Simulation summary

cubic Cu<sub>2</sub>AuIn in F-43m, no. 216 was studied in PBEsol, where its density of states within about 0.2 eV of the Fermi level equals 0.264 states/eV per atom and its mean Fermi velocity equals 12.82 10⁵ m/s.
chalcopyrite AGS in I-42d, no. 122 (under biaxial strain of +2% in the (001) plane) was studied in PBE, where its volume equals 22.6 Å³ per atom. In the lab, unstrained AgGaS2 (I-42d) shows a volume of 21.30 Å³/atom (diffraction).
orthorhombic ZrTaMn in Imma, no. 74 (under biaxial strain of -1% in the (010) plane) was studied in PET-OMAD-S (machine-learned potential), where its energy relative to the unstrained cell equals 2.483 meV/atom and its mean in-plane stress, positive in tension equals -2.559 GPa.
Ge6Si5C in P3m1 (-1.6% biaxial strain in the (11-20) plane) was studied in PBEsol, where its calculated band gap equals 0.00 eV.
BeAl2O4 in Pnma was studied in r2SCAN+rVV10 (remark: doubtful: it includes the strain energy of another functional's geometry), where its formation energy equals -3.34 eV per atom. Measurements on BeAl2O4 (Pnma) find a formation enthalpy of -2299 kJ/mol, or -3.404 eV/atom (orthorhombic).
Rb2PdTe2 in Immm (+3% biaxial strain in the (001) plane, other dimensions held) was studied in PBE, where its energy relative to the unstrained cell equals 11.30 meV/atom and its mean in-plane stress, positive in tension equals 1.523 GPa.
Within PBEsol, tetragonal TaNiAl<sub>2</sub> in I4/mmm, no. 139 (4.5 GPa) is found to have a lattice constant a of 3.818 Å, a lattice constant c of 7.707 Å, a density of 8.678 g/cm³ and a mean distance to the nearest neighbour of 2.700 Å.
Within revPBE, hexagonal LaCrGe<sub>3</sub> in P6<sub>3</sub>/mmc, no. 194 (under biaxial strain of -3% in the (0001) plane) is found to have a magnetic moment of 0.25 μB per atom. As measured, unstrained LaCrGe3 (hexagonal, P63/mmc) has a saturation moment per atom of 0.25 μB.
Within HSE06, trigonal ordered In<sub>0.5</sub>Sc<sub>0.5</sub>N in P3m1, no. 156 (9 GPa) is found to have a calculated smallest direct gap of 2.097 eV.
WNb3Se7Te in P3m1 was studied in r2SCAN+D3(BJ), where its volume equals 22.3 Å³ per atom.
trigonal lanthanum scandium oxide (LaScO<sub>3</sub>) in P3m1, no. 156 was studied in PBE, where its volume equals 14.2 Å³ per atom. Measurements on LaScO3 (Pnma) find a volume of 13.31 Å³/atom (diffraction).
tetragonal Pb<sub>3</sub>MgSnS<sub>5</sub> in I4mm, no. 107 (biaxially strained by +3% in the (100) plane, cell otherwise fixed) was studied in SevenNet-l3i5 (machine-learned potential), where its energy relative to the unstrained cell equals 11.31 meV/atom and its mean in-plane stress, positive in tension equals 2.004 GPa.
Within vdW-DF-cx, 2H-tungsten(IV) selenide (under uniaxial strain of -1.6% in the [1-100] direction) is found to have a volume of 20.3 Å³ per atom. Experimentally, unstrained WSe2 (P63/mmc) has a volume of 20.26 Å³/atom (diffraction).
Within LDA, tetragonal ordered Ba<sub>0.5</sub>Ca<sub>0.5</sub>F<sub>2</sub> in P4/mmm, no. 123 is found to have a volume of 15.3 Å³ per atom.
Within PBEsol, orthorhombic TlBiCl<sub>4</sub> in Cmmm, no. 65 is found to have a density of 4.472 g/cm³, a mean distance to the nearest neighbour of 2.760 Å, a lattice constant a of 9.823 Å, a lattice constant b of 10.11 Å, a lattice constant c of 4.154 Å and a mean distance from the Cl site to its 3 nearest neighbours of 2.924 Å.
Within PBE, rhombohedral CdZn<sub>2</sub>In<sub>2</sub>O<sub>6</sub> in R3m, no. 160 (under biaxial strain of +0.8% in the (11-20) plane) is found to have a hole mass (harmonic mean over directions) of 0.943 m_e.
Within PET-OMat-S (machine-learned potential), ilmenite-type MnNiO<sub>3</sub> (uniaxial [1-100] strain of +4.5%, laterally clamped) (remark: not the ground state) is found to have an energy relative to the unstrained cell of 17.89 meV/atom and a uniaxial stress, positive in tension of 12.44 GPa.
orthorhombic titanium monosilicide (TiSi) in Cmmm, no. 65 (under uniaxial strain of +1% in the [001] direction) was studied in PET-OMat-S (machine-learned potential), where its volume equals 14.6 Å³ per atom.
orthorhombic NiAl<sub>2</sub> in Immm, no. 71 (+1.2% [010]/[001] shear strain) was studied in PET-MAD-S 1.6 (machine-learned potential) (remark: doubtful: it relaxed to a cell whose proportions differ from the given one's by over 8%), where its energy relative to the unstrained cell equals 0.521 meV/atom and its shear stress equals 1.018 GPa.
Ca2ScTaO6 in I4/m was studied in MACE-MPA-0 (machine-learned potential), where its volume equals 12.7 Å³ per atom.
hexagonal Tb<sub>5</sub>MnBi<sub>3</sub> in P6<sub>3</sub>/mcm, no. 193 was studied in PBE, where its lattice constant a equals 9.403 Å and its lattice constant c equals 6.455 Å.
Within LDA, rutile tantalum(IV) oxide in P4<sub>2</sub>/mnm, no. 136 is found to have a density of states within about 0.2 eV of the Fermi level of 0.404 states/eV per atom.
Within HSE06, Ba2AlTaO6 in Fm-3m is found to have a calculated band gap of 5.21 eV.
Within GW (G₀W₀@PBEsol), rhombohedral BiSbSeTe<sub>2</sub> in R3m, no. 160 (under uniaxial strain of +2.4% in the [0001] direction) is found to have a calculated smallest direct gap of 0.182 eV.
trigonal Ga<sub>3</sub>As<sub>2</sub>Sb in P3m1, no. 156 (lattice fixed to that of In<sub>3</sub>As<sub>2</sub>Sb) was studied in LDA (remark: doubtful), where its density of states within about 0.2 eV of the Fermi level equals 0.062 states/eV per atom.
Within PET-OMAD-S (machine-learned potential), rhombohedral zinc silicon nitride (ZnSiN<sub>2</sub>) in R3m, no. 160 is found to have a shear modulus (Hill average) of 91.54 GPa, a Young's modulus (Hill average) of 235.1 GPa, an elastic constant C11 of 326.3 GPa, an elastic constant C12 of 114.0 GPa, an elastic constant C13 of 97.74 GPa and an elastic constant C33 of 363.1 GPa.
Within PBE, rhombohedral MoCo in R-3m, no. 166 (under biaxial strain of -0.75% in the (0001) plane) is found to have a density of states within about 0.4 eV of the Fermi level of 1.113 states/eV per atom, a largest spin moment on one atom of 0.967 μB, an energy relative to the unstrained cell of 2.351 meV/atom and a mean in-plane stress, positive in tension of -3.989 GPa.
Within LDA, orthorhombic HfZr<sub>4</sub>CN<sub>4</sub> in Imm2, no. 44 (remark: doubtful: it includes the strain energy of another functional's geometry) is found to have a formation energy of -2.15 eV per atom.
Within PET-OMat-S (machine-learned potential), Al2SeS in Pmn21 (+1.6% uniaxial strain along [100]) is found to have an energy relative to the unstrained cell of 1.438 meV/atom and a uniaxial stress, positive in tension of 1.174 GPa.
Within r2SCAN+rVV10, rhombohedral GeSb<sub>2</sub>S<sub>4</sub> in R3m, no. 160 is found to have a formation energy of -0.27 eV per atom.
rhombohedral AgAlSSe in R3m, no. 160 (under biaxial strain of -1.5% in the (0001) plane) was studied in revPBE+D3(BJ), where its volume equals 22.4 Å³ per atom.
orthorhombic MgCd<sub>2</sub>SSe<sub>2</sub> in Imm2, no. 44 was studied in PBE (remark: doubtful), where its hole mass (harmonic mean over directions) equals 0.328 m_e.